First-principles data

Calculations on ordered Sn$_{0.2}$Si$_{0.8}$C in P3m1, #156 (+1.6% biaxial strain parallel to (0001), zero out-of-plane strain) with GW (G₀W₀@PBE) yield a theoretical lowest direct band-gap energy E$_{dir}$ of 3.096 eV.
Calculations on AlBNP in P$\bar{6}$m2, #187 (strained +4.5% in shear between [1$\bar{1}$00] and [11$\bar{2}$0]) with HSE06@PBE yield a theoretical lowest direct band-gap energy E$_{dir}$ of 1.684 eV.
Calculations on ordered Na$_{0.5}$Li$_{0.5}$AgIn$_{2}$S$_{4}$ in C2, #5 ((001) in-plane biaxial strain of +4.5%) with HSE06@PBE yield a theoretical lowest direct band-gap energy E$_{dir}$ of 1.938 eV.
Calculations on zinc-blende AlAs in F-43m with HSE06@PBE yield a theoretical lowest direct band-gap energy E$_{dir}$ of 2.792 eV. Measurements on it find a smallest direct gap of 3.0 eV (zincblende).
Calculations on ordered W$_{0.5}$Mo$_{0.5}$S$_{1.5}$Se$_{0.5}$ in P3m1, #156 (uniaxial [0001] strain of -3.6%) with PBE+D3(BJ) yield a theoretical lowest direct band-gap energy E$_{dir}$ of 1.308 eV.
With HSE06, we obtain for double perovskite Ba$_{2}$ZnMoO$_{6}$ (pressure: 4 GPa) a theoretical lowest direct band-gap energy E$_{dir}$ of 3.647 eV.
With PBEsol, we obtain for MgZnTe2 in P3m1 a theoretical lowest direct band-gap energy E$_{dir}$ of 1.260 eV.
Calculations on Ga$_{3}$P$_{2}$N in Cc, #9 (uniaxial [010] strain of -1.6%) with HSE06@PBE yield a theoretical lowest direct band-gap energy E$_{dir}$ of 1.787 eV.
Calculations on Sc2CH2 in I-4m2 with SCAN yield a theoretical lowest direct band-gap energy E$_{dir}$ of 1.758 eV.
With PBEsol, we obtain for indium gallium zinc oxide in R3m, #160 (+2% biaxial strain parallel to (0001), zero out-of-plane strain) a theoretical lowest direct band-gap energy E$_{dir}$ of 1.032 eV. In experiments on unstrained InGaZnO4 (R-3m), the band gap is 3.27 eV (powder, optical gap).
Calculations on ordered MoS$_{1.25}$Se$_{0.25}$Te$_{0.5}$ in Cm, #8 ((100) in-plane biaxial strain of +1.5%) with SCAN yield a theoretical lowest direct band-gap energy E$_{dir}$ of 0.562 eV.
With HSE06@PBE, we obtain for LaYGa2O6 in P4/mmm a theoretical lowest direct band-gap energy E$_{dir}$ of 5.316 eV.
With PBEsol, we obtain for ordered Sn$_{0.8}$Ge$_{0.2}$Se$_{0.2}$Te$_{0.8}$ in R3m, #160 (+2.4% biaxial strain parallel to (0001), zero out-of-plane strain) a theoretical lowest direct band-gap energy E$_{dir}$ of 0.253 eV.
With PBEsol, we obtain for KLaTi$_{2}$O$_{6}$ in Pmm2, #25 a theoretical lowest direct band-gap energy E$_{dir}$ of 2.457 eV.
Calculations on LiCaGaP$_{2}$ in I$\bar{4}$m2, #119 with PBEsol yield a theoretical lowest direct band-gap energy E$_{dir}$ of 0.711 eV.
Calculations on Al4SbAs3 in P-43m with TPSS yield a theoretical lowest direct band-gap energy E$_{dir}$ of 0.828 eV.
With HSEsol, we obtain for ordered Hf$_{0.5}$Zr$_{0.25}$Ti$_{0.25}$O$_{2}$ in P$\bar{4}$2m, #111 ((001) in-plane biaxial strain of +2.4%) a theoretical lowest direct band-gap energy E$_{dir}$ of 5.077 eV.
Calculations on Li2RhScO4 in P-3m1 with HSE06 yield a theoretical lowest direct band-gap energy E$_{dir}$ of 3.261 eV.
With GFN1-xTB (tight binding), we obtain for PbSi5C6 in P3m1 a theoretical lowest direct band-gap energy E$_{dir}$ of 2.531 eV.
With HSE06, we obtain for ordered Ga$_{0.2}$Al$_{0.8}$Sb in R3m, #160 a theoretical lowest direct band-gap energy E$_{dir}$ of 1.385 eV. When Ga0.2Al0.8Sb (alloy, F-43m) is measured, the band gap is 1.49 eV (300 K, cast ingot, p-type 8.6e17 to 2.8e18 cm-3, optical).
With GW (G₀W₀@PBEsol), we obtain for SnPbO$_{3}$ in Amm2, #38 a theoretical lowest direct band-gap energy E$_{dir}$ of 3.980 eV. In the lab, SnPbO3 (Fd-3m) shows a band gap of 2.8 eV (powder, UV-vis diffuse reflectance).
Calculations on ZnTeO$_{4}$ in F$\bar{4}$3m, #216 with PBE0@PBE yield a theoretical lowest direct band-gap energy E$_{dir}$ of 4.346 eV.
With HSE06@PBE, we obtain for barium magnesium niobium oxide in P$\bar{3}$m1, #164 a theoretical lowest direct band-gap energy E$_{dir}$ of 4.904 eV.
Calculations on orthorhombic tridymite (silicon(IV) oxide) in C222$_{1}$, #20 (uniaxial [010] strain of +4.5%) with r²SCAN yield a theoretical lowest direct band-gap energy E$_{dir}$ of 6.201 eV. As measured, unstrained SiO2 (P42/mnm) has an optical gap of 8.75 eV (single crystal, 290 K, optical absorption threshold).
Calculations on zinc blende aluminum monophosphide (+2.25% biaxial strain parallel to (001), zero out-of-plane strain) with GW (G₀W₀@PBEsol) yield a theoretical lowest direct band-gap energy E$_{dir}$ of 3.500 eV. When unstrained AlP (zincblende, F-43m) is measured, the smallest direct gap is 3.62 eV (298 K).
Calculations on barium monoferrite (BaFe$_{2}$S$_{4}$) with PBE yield a theoretical lowest direct band-gap energy E$_{dir}$ of 0.769 eV.
With HSE06@PBE, we obtain for FeSi-type ruthenium monosilicide in P2$_{1}$3, #198 (uniaxial [111] strain of +3%) (remark: doubtful: the step to a band edge, which was taken from another method's bands, may not hold here) a theoretical lowest direct band-gap energy E$_{dir}$ of 0.351 eV. When unstrained RuSi (P213) is measured, the band gap is 0.31 eV (activated resistivity).
With HSE06+D4, we obtain for ordered Mg$_{0.5}$Cd$_{0.25}$Zn$_{0.25}$O in P3m1, #156 (pressure: 3 GPa) a theoretical lowest direct band-gap energy E$_{dir}$ of 2.526 eV.
With LAK, we obtain for vysotskite (PdS) in P42/m (at 3 GPa) a theoretical lowest direct band-gap energy E$_{dir}$ of 0.403 eV. In the lab, PdS (P42/m) shows a band gap of 1.6 eV (approximate, n-type).
With HSE06@PBE, we obtain for ordered Sn$_{0.5}$Ge$_{0.5}$Se$_{0.5}$Te$_{0.5}$ in Pm, #6 (strained +5.4% in shear between [100] and [010]) a theoretical lowest direct band-gap energy E$_{dir}$ of 0.954 eV.
With PW91, we obtain for Li$_{8}$HfO$_{6}$ in R$\bar{3}$, #148 ((11$\bar{2}$0) in-plane biaxial strain of +2.4%) a theoretical lowest direct band-gap energy E$_{dir}$ of 5.386 eV.
With PBEsol, we obtain for cubic AlLaO$_{3}$ in Pm$\bar{3}$m, #221 a theoretical lowest direct band-gap energy E$_{dir}$ of 3.536 eV. Experiment gives AlLaO3 (R-3c) a band gap of 5.6 eV (single crystal, optical measurement).